First-principles data

At the LDA level, hcp Rh (space group P63/mmc) shows a volume of 13.4 Å³ per atom. As measured, Rh (Fm-3m) has a volume of 13.75 Å³/atom (diffraction).